{"compound": "Ga₂Al₃As₅", "space_group": "Imm2", "method": "PBE", "mean atomic volume [Å³ per atom]": 23.6}
{"compound": "K₂RbAu₃Sb₂", "space_group": "R3m", "method": "PET-MAD-S 1.6 (machine-learned potential)", "mean atomic volume [Å³ per atom]": 31.7}
{"compound": "pyrite-type iridium dioxide", "method": "r²SCAN", "mean atomic volume [Å³ per atom]": 9.7, "observed": "IrO2 (P42/mnm): volume 10.68 Å³/atom (diffraction)"}
{"compound": "rocksalt tin monoselenide", "space_group": "Fm3̄m", "method": "PET-OMAD-S (machine-learned potential)", "mean atomic volume [Å³ per atom]": 26.3, "observed": "volume 27.27 Å³/atom (diffraction)"}